First-principles data

Y3SnN (Pm-3m) by SCAN (remark: doubtful) → average DOS within approximately ±0.2 eV of the Fermi level 0.561 states/eV per atom
CoPt2Cu2 (P-3m1), +2.4% uniaxial strain along [0001] by DFT (PBEsol) → average DOS within approximately ±0.2 eV of the Fermi level 0.801 states/eV per atom, spin polarisation in the vicinity of the Fermi level -54.72 %, highest spin moment of any atom 1.855 μ_B, orbital contribution to the magnetic moment of the most magnetic element 0.102 μ_B, energy difference ΔE with respect to the unstrained lattice 6.136 meV per atom, σ (uniaxial, tension positive) 6.373 GPa
LiIrSn2 (Cmcm) by r2SCAN meta-GGA → E_form -0.36 eV/atom
Nb3Ga4 (Immm) by r2SCAN meta-GGA → atomic volume 16.4 A^3/atom
AuCu2GaS4 (I-42m), +2% biaxial strain in the (001) plane by r2SCAN meta-GGA → atomic volume 19.3 A^3/atom
C4H4O2 (P2_1), +3% biaxial strain in the (001) plane, other dimensions held by HSE06+D3 → calculated minimum direct band gap 5.133 eV, energy difference ΔE with respect to the unstrained lattice 0.490 meV per atom, avg. in-plane stress (+ = tension) 0.594 GPa
Sc2SiSe (R-3m), +1.5% uniaxial strain along [11-20] by HSE06 hybrid DFT → calculated electronic band gap 0.00 eV
Mg2SnS4 (I-42m), +3.6% biaxial strain in the (100) plane by DFT (PBEsol) → energy difference ΔE with respect to the unstrained lattice 6.146 meV per atom, avg. in-plane stress (+ = tension) 1.068 GPa
C8H5ClN4 (P-1) by HSE06+D3(BJ) → calculated electronic band gap 3.94 eV
Ta5Mn4Co (P4/mmm) by DFT (PBEsol) (remark: without LO-TO splitting) → maximum zone-center phonon frequency (no LO-TO splitting) 289 cm^-1
Ti2MnFePt2Al2 (P-4m2) by DFT-LDA → net magnetic moment μ 0.11 μB per atom
bismuth oxide fluoride (R-3m) by HSE06 hybrid DFT → calculated electronic band gap 4.18 eV [measured: BiOF (P4/nmm): band gap 3.64 eV]
Zr3S (P6_322) by DFT (PBEsol) → bulk modulus 120 GPa
wurtzite CdO (P63mc), +1% uniaxial strain along [11-20] by DFT (PBEsol) → a-axis lattice constant 3.632 Å, cell parameter along the c axis 5.639 Å, mass density 6.572 g/cm³, nearest-neighbor distance averaged over all atoms 2.189 Å, shortest O–X distance (X in the first shell) 2.189 Å, maximum first-shell O–neighbour separation r_max 2.217 Å [measured: unstrained CdO (rock-salt, Fm-3m): density 8.15 g/cm³]
GeSi7 (P-4m2) by GW (G0W0@PBE) → calculated minimum direct band gap 1.170 eV
InTe2 (C2/m) by HSE06 hybrid DFT → calculated electronic band gap 0.00 eV
LiMgAg2Au3 (C2) by N12 → average DOS within approximately ±0.2 eV of the Fermi level 0.248 states/eV per atom
PtTe (P6_3/mmc) by DFT (PBEsol) → atomic volume 21.4 A^3/atom [measured: volume 19.93 Å³/atom (diffraction)]
elemental phosphorus (Pm-3m), at 2.5 GPa by DFT-LDA → average DOS within approximately ±0.2 eV of the Fermi level 0.303 states/eV per atom, mean carrier speed at the Fermi energy 15.95 10⁵ m/s
C10H10Ru (Pnma), +3% shear strain between [100] and [001] by r2SCAN+D3(BJ) → hole effective mass mh* harmonically averaged over directions 4.949 mₑ, energy difference ΔE with respect to the unstrained lattice 0.212 meV per atom, τ_shear 0.246 GPa
TiCoSi (Pnma), +2% uniaxial strain along [100] by DFT (PBEsol) (remark: doubtful: two programs disagree under PBEsol) → extinction coefficient at 589 nm 3.527
Al8As7Sb (I-42m) by r2SCAN meta-GGA → E_form -0.57 eV/atom
MnCoF6 (R-3) by HSE06 hybrid DFT → net magnetic moment μ 0.00 μB per atom
RuAl2 (Fddd), +1% biaxial strain in the (001) plane by HSE06 hybrid DFT → calculated electronic band gap 0.64 eV [measured: unstrained RuAl2 (Fddd): band gap 0.3 eV (polycrystal, 95% dense, Arrhenius fit of resistivity above 500 K)]